Crystal  Space group  Case  Theory  V/N [Å³ per atom]  experiment
Ti₂Co₃Si  P6₃/mmc, #194  -  rMS-RPBEl  12.1  -
divanadium carbide  P3̄m1, #164  -  PBEsol  10.7  V2C (Pbcn): volume = 10.99 Å³/atom (diffraction)
ordered Ga₀.₅Al₀.₅P₀.₅As₀.₅  P3m1, #156  -1.5% biaxial strain parallel to (0001)  PET-MAD-S 1.6 (machine-learned potential)  21.1  -
TaNb₂VN₄  Pmm2, #25  +1% biaxial strain parallel to (001)  r2SCAN  10.5  -
Y₃Ge₇  Cmmm, #65  +2.4% biaxial strain parallel to (001)  r2SCAN  21.2  -
gold(III) chloride  P2₁/c, #14  -  PET-MAD-S 1.6+D3(BJ) (machine-learned potential)  25.6  volume = 26.81 Å³/atom (diffraction)
Ca₂GaSe₄  P2₁/c, #14  -  r2SCAN  26.0  -
Al₈N₄AsP₃  Cm, #8  -  PET-OMAD-S (machine-learned potential)  14.7  -
Pt3In  I4/mmm  -  r2SCAN+SOC  16.3  Pt3In (Pm-3m): volume = 15.86 Å³/atom (diffraction)
LuNiC2  P4/nmm  -  PBEsol  10.6  -
Ti₂MoCo₆Ni₃  R3m, #160  -  EAM (force field)  12.4  -
TaNbWS₆  Cm, #8  -  LDA  18.0  -